rhombohedral TiRh (R-3m, rhombohedral), (11-20) face, 10.2 Å film
functional: DFT-PBE
computed band gap: 0.00 eV
measured: bulk TiRh (phase not stated): band gap = 0 eV (a metal, no gap)

orthorhombic AgInCuSn (Pmn2₁, orthorhombic)
functional: DFT-PBEsol
computed band gap: 0.00 eV

rhombohedral ZnHgSeTe (R3m, rhombohedral)
functional: DFT-r2SCAN
computed band gap: 0.00 eV

tetragonal NbN (I4₁md, tetragonal), (110) face, 7.2 Å film
functional: TPSS
computed band gap: 0.17 eV
measured: bulk NbN (phase not stated): band gap = 0 eV (a metal, no gap)

hexagonal In (P6₃/mmc, hexagonal), (10-10) face, 14.5 Å film
functional: SCAN
computed band gap: 0.00 eV
measured: bulk In (I4/mmm): band gap = 0 eV (a metal, no gap)

GeBi2S2Te2 (R-3m)
functional: DFT-r2SCAN
remark: doubtful: the gap is so narrow that the bands may be crossed or inverted
computed band gap: 0.03 eV

tetragonal FeCo₂Ni₂ (I4/mmm, tetragonal), (110) face, 5.3 Å film
functional: DFT-PBE
computed band gap: 0.00 eV

trigonal MgGeN₂ (P3m1, trigonal)
functional: PBE0@PBE
computed band gap: 2.14 eV
measured: MgGeN2 (Pna21): band gap = 4.28 eV (film, optical transmittance)

monoclinic ordered Mg₀.₅Zn₀.₅O (C2/m, monoclinic)
functional: HSEsol
computed band gap: 3.99 eV
measured: Mg0.5Zn0.5O (alloy): band gap = 4.5 eV (film, metastable solid solution)

orthorhombic BN (Fmm2, orthorhombic), 2D sheet, 4 layers
functional: HSE06@PBE
computed band gap: 4.97 eV
measured: BN (hexagonal, trilayer, P63/mmc): band gap = 6.2 eV (few layers, doped, 3 layers, 4.7 K, scanning tunnelling spectroscopy)

wurtzite MgTe, (10-10) face, 4.0 Å film
functional: HSE06@PBE
computed band gap: 3.60 eV
measured: bulk MgTe (β, wurtzite, P63mc): band gap = 3.49 eV (direct)

SiO₂, film, in (110) orientation,, about 12 Å thick, with Se for the outermost O
functional: DFT-PBEsol
computed band gap: 2.57 eV

diamond cubic Si (Fd-3m), (001) surface, 4.1 Å film, hydrogen-capped
functional: HSE06@PBE
computed band gap: 3.09 eV
measured: bulk Si (Fd-3m): band gap = 1.12 eV (298 K)

orthorhombic ordered GaAs₀.₈Sb₀.₂ (Imm2, orthorhombic), (100) face, 4.1 Å film
functional: PBE0@PBE
computed band gap: 2.71 eV

monoclinic HfZrSn₂S₄Se₄ (C2/m, monoclinic)
functional: DFT (LDA)
computed band gap: 0.00 eV

rhombohedral HfZrCN (R3m, rhombohedral), (11-20) face, 9.7 Å film
functional: DFT-PBE
computed band gap: 0.00 eV

CuAu-ordered InGaP2 (P-4m2)
functional: GW (G0W0@PBEsol)
computed band gap: 1.57 eV
measured: Ga0.5In0.5P (alloy, F-43m): band gap = 1.9 eV (298 K, direct, random alloy (disordered Ga/In))

orthorhombic ordered Ge₀.₅Si₀.₅O₂ (C222₁, orthorhombic)
functional: PBE0@PBE
computed band gap: 6.72 eV

orthorhombic YSc₂InAlN₅ (Imm2, orthorhombic), (010) face, 6.9 Å film
functional: DFT-PBEsol
computed band gap: 0.85 eV

La₂MnGa₆, film, in (111) orientation,, about 10 Å thick (on the ordered crystal's own axes), with Al for the outermost Ga
functional: DFT-PBEsol
computed band gap: 0.00 eV

trigonal PtS₂ (P-3m1, trigonal), 2D sheet, 1 layer
functional: DFT-HSE06
computed band gap: 2.73 eV
measured: PtS2 (1T layered, P-3m1): band gap = 1.03 eV (few layers, film, 3.8 nm, 77 K, STS)

beta-InSe
functional: HSEsol
computed band gap: 1.05 eV
measured: band gap = 1.34 eV (single crystal, 17 K, optical absorption edge)

monoclinic Al₄AsPSb₂ (Pm, monoclinic)
functional: HSE03
computed band gap: 0.95 eV

rhombohedral BiSbTe₃ (R3m, rhombohedral), 2D sheet, 2 layers
functional: PBE+D3(BJ)
computed band gap: 0.45 eV

monoclinic SnSSe (Cm, monoclinic)
functional: DFT (LDA)
computed band gap: 0.60 eV
measured: SnSSe (alloy, P-3m1): band gap = 1.59 eV (nanostructure, diffuse reflectance)

chalcopyrite CuInSe₂, (110) face, 4.1 Å film
functional: DFT-PBE
computed band gap: 1.18 eV
measured: bulk CuInSe2 (chalcopyrite, I-42d): band gap = 1.06 eV (direct)

monoclinic BiNbCl₈ (P2, monoclinic)
functional: DFT-PBE
computed band gap: 1.70 eV

hexagonal KSnAs (P6₃mc, hexagonal), (10-10) face, 3.6 Å film
functional: DFT-r2SCAN
computed band gap: 0.69 eV
measured: bulk KSnAs (P63mc): band gap = 0.65 eV (powder, diffuse reflectance)

face-centered cubic Ba, (111) face, 3.6 Å film
functional: DFT-r2SCAN
computed band gap: 0.00 eV
measured: bulk Ba (Im-3m): band gap = 0 eV (a metal, no gap)

tetragonal BSbO₄ (I-4, tetragonal), (100) face, 4.8 Å film
functional: HSE06@PBE
computed band gap: 5.38 eV

AgO4I (I41/a), (001) surface, 11.7 Å film
functional: DFT-r2SCAN
computed band gap: 0.70 eV
measured: bulk AgO4I (I41/a): band gap = 1.69 eV (direct)

tetragonal SrTiO₃, (100) face, 5.5 Å film
functional: DFT-HSE06
computed band gap: 4.80 eV
measured: bulk SrTiO3 (perovskite, I4/mcm): band gap = 3.26 eV (single crystal, 3 K, optical absorption)